| crystal | space group | theory | result | expt. |
|---|---|---|---|---|
| Fe$_{2}$MoPt$_{8}$ | C2/m | DFT (r2SCAN) | local magnetic moment on Mo -0.06 μB; local magnetic moment on Fe 3.45 μB | - |
| Ca$_{3}$Hf$_{2}$N$_{6}$Nb | C2/m | DFT (r2SCAN) | EFG V$_{zz}$ (Hf) 4.55 ×10²¹ V/m²; hafnium electric field gradient (EFG) asymmetry parameter 0.05; magnitude of the Hf quadrupole coupling constant 371 MHz; highest-frequency Hf NQR line 79.4 MHz; EFG V$_{zz}$ (Nb) 1.00 ×10²¹ V/m²; niobium electric field gradient (EFG) asymmetry parameter 0.27 | - |
| CaPdPt$_{2}$Si$_{2}$ | P$\bar{3}$m1 | DFT (r2SCAN) | electronic density of states N(E$_{F}$) with SO coupling 0.34 per eV per atom | - |
| Al$_{4}$Ca$_{2}$CoGe$_{2}$ | I4/mmm | DFT (r2SCAN) | mean Bader basin volume V$_{Bader}$ of Ca 14.4 Å3; mean Bader basin volume V$_{Bader}$ of Co 31.6 Å3; mean Bader basin volume V$_{Bader}$ of Al 9.2 Å3; mean Bader basin volume V$_{Bader}$ of Ge 36.1 Å3 | - |
| NP$_{3}$Sc$_{8}$Se$_{3}$ | R$\bar{3}$m | DFT (r2SCAN) | DOS at the Fermi level 0.53 per eV per atom | - |
| NbO$_{6}$PuSr$_{2}$ | C2/m | r2SCAN shifted to the HSE06 gap | refractive index along the b axis at 589 nm 2.72; refractive index at 589 nm nearly normal to the ab plane 2.69; n (λ = 589 nm, E at 6° to a) 2.89 | - |
| Na2ThF6 | P321 | r2SCAN shifted to the HSE06 gap | direct optical absorption onset E$_{onset}$ at 1 μm⁻¹ 9.23 eV; calculated absorption onset energy minus bandgap 0.16 eV; direct optical absorption onset E$_{onset}$ at 10 μm⁻¹ 9.28 eV; direct optical absorption coefficient α at λ = 589 nm 0.00 per μm; theoretical maximum power conversion efficiency of a 0.5 μm thick solar cell from direct absorption 0.0 % | - |
| Hf$_{2}$MgPd$_{2}$ | P4/mbm | DFT (r2SCAN) | imaginary dielectric function ε$_{2}$ (interband only) at 0.5 eV 85; imaginary dielectric function ε$_{2}$ (interband only) at 0.75 eV 59; imaginary dielectric function ε$_{2}$ (interband only) at 1 eV 37; imaginary dielectric function ε$_{2}$ (interband only) at 1.25 eV 28; imaginary dielectric function ε$_{2}$ (interband only) at 1.5 eV 22; imaginary dielectric function ε$_{2}$ (interband only) at 2 eV 18 | - |
| Al$_{3}$LaZn | I4mm | DFT (r2SCAN) | cell volume per atom 20.3 Å^3/atom | - |
| Cs$_{2}$RbSb$_{2}$Sn | Ibam | r2SCAN+rVV10 | product of resistivity and electron mean free path along the least favourable axis 866 ×10⁻¹⁶ Ω m² | - |
| SrMg2CrH8 | P-3m1 | DFT (r2SCAN) | PDOS(E$_{F}$) of strontium 4d orbitals per eV per atom of Sr 0.075; PDOS(E$_{F}$) of chromium 3d orbitals per eV per atom of Cr 1.27; PDOS(E$_{F}$) of hydrogen 1s orbitals per eV per atom of H 0.013 | - |
| AgBa$_{2}$Zn$_{3}$ | Fmmm | DFT (r2SCAN) | σ$_{abs}$/V for a small spherical nanoparticle in water at λ = 400–700 nm 42 μm²/μm³; σ$_{abs}$/V for a small spherical nanoparticle in water at λ = 700–1350 nm 5.6 μm²/μm³ | - |
| Ag$_{3}$F$_{8}$Sn | C222 | DFT (r2SCAN) | EFG V$_{zz}$ (Sn) 4.67 ×10²¹ V/m²; tin electric field gradient (EFG) asymmetry parameter 0.92 | - |
| CaBi2S4 | R-3m | r2SCAN shifted to the HSE06 gap with spin–orbit coupling | static refractive index n(0) 3.16; high-frequency dielectric constant ε$_{∞}$ 9.95; refractive index at 589 nm 3.74; long-wavelength refractive-index anisotropy 0.278; Δn(589 nm) 0.503; direct optical absorption onset E$_{onset}$ at 1 μm⁻¹ 1.25 eV | - |
| AsS$_{5}$Y$_{7}$ | Cmcm | DFT (r2SCAN) | plasma frequency ω$_{p}$ 2.41 eV; Fermi velocity v$_{F}$ (rms) 3.33 ×10⁵ m/s; ρ$_{0λ}$ product 30.2 ×10⁻¹⁶ Ω m²; ω$_{p}$,min 1.97 eV; largest principal value of ω$_{p}$ 2.76 eV; electrical resistivity times electron mean free path (ρ·λ) for transport along the best axis 23.9 ×10⁻¹⁶ Ω m² | - |
| RbZnPuF6 | Imma | DFT (r2SCAN) | electron effective mass along [010] 34 m_0 | - |
| HgCrNpO6 | C2/c | r2SCAN+U | average Hg Bader charge 1.20 e; average Cr Bader charge 2.06 e; average Np Bader charge 2.82 e; average O Bader charge -1.01 e | - |
| Fr$_{2}$I$_{6}$MoNa | Fm$\bar{3}$m | r2SCAN+U+rVV10 shifted to the HSE06 gap | static refractive index n(0) 2.03; high-frequency dielectric constant ε$_{∞}$ 4.11; refractive index at 589 nm 2.13; direct optical absorption onset E$_{onset}$ at 1 μm⁻¹ 3.06 eV; calculated absorption onset energy minus bandgap 0.50 eV; direct optical absorption onset E$_{onset}$ at 10 μm⁻¹ 3.32 eV | - |
| PdGe12Si16P3 | P1 | DFT (r2SCAN) | DOS at the Fermi level 0.12 per eV per atom | - |
| ScWMn | Imma | DFT (r2SCAN) | Sc 3d PDOS per atom integrated over occupied states 1.8; Sc 3d-band center vs. E$_{F}$ (occupied states) -1.47 eV; W 5d PDOS per atom integrated over occupied states 5.3; W 5d-band center vs. E$_{F}$ (occupied states) -2.08 eV; Mn 3d PDOS per atom integrated over occupied states 5.8; Mn 3d-band center vs. E$_{F}$ (occupied states) -2.00 eV | - |
| BaO$_{5}$Ti$_{2}$ | C2/m | hybrid DFT (HSE06) | calculated E$_{g}$ 3.38 eV | BaO5Ti2 (C2): optical gap = 3.4 eV (roughly, at an unstated temperature, from the optical absorption edge, on a single crystal) |
| C$_{7}$H$_{5}$F$_{2}$NO | P2$_{1}$/c | r2SCAN+rVV10 | formation energy -0.44 eV atom⁻¹ | - |
| Po$_{2}$ScTl | R$\bar{3}$m | r2SCAN+rVV10 | interband threshold energy E$_{ib}$ 1.31 eV; solar absorptance of an opaque sample 59 %; daylight transmittance of a 10 nm film 29 %; hyperbolic bandwidth 0.00 eV; mean imaginary part of the interband dielectric function from 800 to 2500 nm 0.92 | - |
| PbSe | P63/mmc | r2SCAN with spin–orbit coupling | spin splitting of the valence band 0.00 meV; VB spin-splitting coefficient α 0.00 eV Å; spin-orbit-induced spin splitting in the conduction band 0.00 meV; linear spin-splitting coefficient of the conduction band 0.00 eV Å | - |